## RhSn (P63/mmc), on the lattice of PtSn
PBE results
calculated band gap: 0.00 eV

## chromium tantalate (Pmn2_1, #31), without spin polarization
r²SCANh results
calculated band gap: 0.00 eV
observed: CrTaO4 (alloy, P42/mnm): band gap = 2.82 eV (UV-vis diffuse reflectance)